Ti6In2N [#164], at 3 GPa
functional: PBEsol
calculated band gap E_g: 0.00 eV

Sc6TeO12 [#148], at 12 GPa
functional: PBE0
calculated minimum direct energy gap: 6.630 eV
optical transition energy (median): 11.22 eV

SrCdSCl2 [#10]
functional: rVV10
incompressibility: 28 GPa

Ni6PtPd [#225]
functional: r2SCAN
average DOS within approximately ±0.2 eV of the Fermi level: 1.123 states/eV per atom
spin polarization around the Fermi energy: -75.77 %
max. atomic spin moment m_s: 0.922 μB

Rb2SiH6 [#225]
functional: PET-MAD-S 1.6 (machine-learned potential)
incompressibility: 19 GPa

Hf4SiC3 [#194]
functional: PET-OMAD-S (machine-learned potential)
stiffness matrix element C44: 154.9 GPa
ν (Hill average): 0.225
speed of sound (longitudinal, polycrystalline): 5.512 km s⁻¹
speed of sound (shear waves, polycrystal): 3.284 km s⁻¹
Debye temperature from elastic constants: 451.2 K

RbLiWO4 [#173], on the lattice of RbLiCrO4
functional: r2SCAN
G_H: 10.38 GPa
VRH-averaged elastic modulus E: 29.08 GPa
stiffness matrix element C11: 52.69 GPa
stiffness matrix element C12: 47.37 GPa
stiffness matrix element C13: 39.09 GPa

CaInAsSe [R3m]
functional: LDA
remark: doubtful: the gap is so narrow that the bands may be inverted
m_e*: 0.04 m₀

WNi8 [I4/mmm]
functional: PET-OMat-S (machine-learned potential)
incompressibility: 214 GPa

Pt2Ni3Sn4 [#156]
functional: AM05
formation energy: -0.31 eV atom⁻¹

C12H16Cl2AuN4O2 [P-1], +0.8% biaxial strain in the (001) plane
functional: rVV10
calculated band gap E_g: 0.00 eV

Ca2HgO2I2 [#12]
functional: LAK
strong-absorption edge at α = 10 × 10⁴ cm⁻¹: 3.657 eV
R at 589 nm: 14.22 %
refractive index at 589 nm: 2.211
k at 589 nm: 0.000
refractive index at 193 nm: 2.199
k at 193 nm: 1.996

CaGaAsO [#186], +0.75% shear strain between [0001] and [1-100]
functional: HSE06
avg. NN distance r_NN: 2.127 Å
min. Ga–1NN distance: 1.867 Å
longest Ga–X distance (X = first-shell neighbor): 1.867 Å

TiTa2NbO8 [#21]
functional: SevenNet-l3i5 (machine-learned potential)
remark: without LO-TO splitting
highest phonon wavenumber at q = 0 (without LO–TO splitting): 705 cm-1

CaV4O10 [#25], spins ferromagnetic
functional: r2SCAN
volume per atom: 12.8 Å3/atom

MgMnTeO6 [#149], at 8 GPa
functional: PBEsol
remark: not the ground state
calculated band gap E_g: 1.01 eV

COS [R3m], at 2 GPa
functional: optPBE-vdW
volume per atom: 18.2 Å3/atom

ScN [#136], on the lattice of GaN
functional: HSE06
calculated minimum direct energy gap: 2.794 eV
directional harmonic mean hole mass ⟨1/m_h*⟩⁻¹: 1.380 m₀
lab value: unstrained ScN (rock-salt, Fm-3m): smallest direct gap 2.1 eV

AgNCO [R3m], on the lattice of NaNCO
functional: GW (G₀W₀@PBE)
calculated minimum direct energy gap: 3.465 eV

NbNi8 [#139]
functional: SevenNet-0 (machine-learned potential)
formation energy: -0.14 eV atom⁻¹

C6H4BCl3N2Se [#12]
functional: rVV10
volume per atom: 14.0 Å3/atom
lab value: volume 14.43 Å³/atom (296 K, diffraction)

HfTaNb4B8 [C2/m], +0.75% biaxial strain in the (001) plane
functional: r2SCAN
average DOS within approximately ±0.4 eV of the Fermi level: 0.241 states/eV per atom
total energy per atom referenced to zero strain: 2.441 meV atom⁻¹
⟨σ_∥⟩ (tension positive): 4.939 GPa

La2InO2 [#139]
functional: MACE-MPA-0 (machine-learned potential)
formation energy: -2.59 eV atom⁻¹

CrCo5 [P4/mmm]
functional: MACE-MPA-0 (machine-learned potential)
volume per atom: 10.8 Å3/atom